K2BaSi4 (Ima2); DFT-PBEsol; calculated minimum direct energy gap: 1.281 eV
tetragonal SrRuO3 (I4/mcm), -3% (001) biaxial strain; DFT (LDA); average DOS within approximately ±0.2 eV of the Fermi level: 0.740 states/eV per atom; spin polarization around the Fermi energy: -7.82 %; largest local magnetic moment (spin contribution): 0.632 Bohr magnetons [expt.: SrRuO3 (Pnma): ordered moment = 1.4 μB (for Ru, at a low temperature, by neutron diffraction, on a powder)]
WMoS2Te2, free-standing 2D crystal, in-plane ε_xx = ε_yy = +1%; DFT-PBEsol (remark: doubtful: the gap is so narrow that the bands may be crossed or inverted); calculated energy band gap: 0.13 eV
Sr2AsF (P4/mmm), -2% (001) biaxial strain; DFT-PBEsol; unit-cell parameter a: 4.898 angstrom; c-axis lattice parameter: 4.098 angstrom; density: 4.547 g/cm³; mean NN distance: 2.635 angstrom; shortest center-to-vertex distance in the As coordination polyhedron: 3.193 angstrom; maximum first-shell As–neighbour separation r_max: 3.193 angstrom
GaAlP2 (P3m1); PET-MAD-S 1.6 (machine-learned potential); single-crystal elastic constant C44: 40.29 GPa
VSnS4 (P2/m); DFT-r2SCAN (remark: not the ground state; doubtful: it includes the strain energy of another functional's geometry); formation energy from the elements: -0.67 eV atom⁻¹
BaMgZrTiO6 (F-43m); MACE-MPA-0 (machine-learned potential); minimum optical phonon frequency ω_min at the Γ point (imaginary modes negative): -246.8 cm^-1
PdMnSb (F-43m), on the lattice of NiMnSb; WC; calculated energy band gap: 0.00 eV